[GGA-PBE] CrMnPt2 (I4/mmm, no. 139): volume = 14 Å³ per atom
[r²SCAN] Be2SiS4 (I-42m, no. 121): volume = 17 Å³ per atom
[r2SCAN+U] Ra3BiMnF5 (P4/nmm, no. 129): volume = 24 Å³ per atom
[r²SCAN] BaSrCd(CN)6 (P1, no. 1): volume = 21 Å³ per atom
[r²SCAN] Cs2PdSb2 (P4/mmm, no. 123): volume = 44 Å³ per atom
[r²SCAN] RbTaF6 (R-3, no. 148): volume = 16 Å³ per atom
[r2SCAN+rVV10] Rb3MoBr6 (P6322): volume = 43 Å³ per atom
[r²SCAN] SrYbGa4H4 (P-3m1, no. 164): volume = 15 Å³ per atom
[r²SCAN] Au3Cd3Ga (R-3c, no. 167), no spin: volume = 20 Å³ per atom
[r²SCAN] InIr3S6 (R3, no. 146): volume = 18 Å³ per atom
[HSE] BaAgP (P6_3/mmc, no. 194): volume = 26 Å³ per atom [experiment: volume = 25.76 Å³/atom (diffraction)]
[r²SCAN] IrBi2 (Pnma, no. 62): volume = 27 Å³ per atom
[HSEsol] KMgP (P2_13, no. 198): volume = 27 Å³ per atom
[r²SCAN] Ca3BeON2 (P4/mmm, no. 123): volume = 14 Å³ per atom
[GGA-PBEsol] Rh2UO6 (P4_2/mnm, no. 136): volume = 12 Å³ per atom
[r²SCAN] Cs2AgTeCl (P63/mmc): volume = 40 Å³ per atom